Computed values

formula & space group & system & method & remark & result & observed \\
\hline
alpha-germanium(IV) nitride & - & Be-on-Ge substitution (site 2 of 2), 1 of 12 replaced & r2SCAN & - & net spin magnetic moment per cell 2 Bohr magnetons & - \\
orthorhombic BaZnO$_2$ (barium zincate) & No. 33 & - & r2SCAN & - & cell volume per atom 17.1 Å^3/atom & BaZnO2 (P3121): volume 16.84 Å³/atom (diffraction) \\
rhombohedral TiTa$_6$C$_7$ & No. 166 & Mo-on-Ta substitution (site 3 of 3), dopant: Mo, 16.7% & r2SCAN & - & N(E) within ~0.4 eV of E$_F$ 0.341 states/eV per atom & - \\
monoclinic OsCs$_2$O$_2$F$_4$ & No. 12 & - & HSEsol+SOC & - & calculated minimum direct band gap 3.183 eV & - \\
V3W3Ge2 & R32 & (10-10) surface, 9.8 Å film & PBEsol & - & specific surface energy 2.91 J/m^2 & - \\
tetragonal RhV$_7$ & No. 139 & Cr-on-vanadium substitution (next to 1 Rh and 13 V), 1 of 28 replaced & r2SCAN & - & a-axis length 4.200 Å; lattice parameter c 11.88 Å; average of the 14 shortest interatomic distances from the doping site 2.722 Å; relative change in volume per atom -0.475 % & - \\
tetragonal Ru$_4$Ca$_4$BC$_3$ & No. 107 & - & HISS & - & cell volume per atom 19.8 Å^3/atom & - \\
Ba2TiFeO6 & Fm-3m & neutral Fe vacancy, 40-atom cell, from the pure elements & r²SCAN+rVV10 & - & defect formation enthalpy ΔH$_f$ 8.07 eV & - \\
tetragonal AlMg$_2$NaSe$_4$ & No. 121 & - & OFR2 & doubtful: it includes the strain energy of another functional's geometry & heat of formation -1.19 eV atom⁻¹ & - \\
Ti3Ru8Al5 & I4mm & Sn substituting for Al (site 1 of 5), 1 in 10 & PET-OMAD-S (machine-learned potential) & - & substitution energy E$_{sub}$ 0.76 eV & - \\
tetragonal Cu$_2$RhSc & No. 139 & - & PBEsol & - & B$_0$ 153 GPa & - \\
rhombohedral In$_4$Pd$_3$Pt & No. 146 & Cu-on-Pd substitution, 1 of 12 replaced & HSE06 & - & substitution energy E$_{sub}$ 1.22 eV & - \\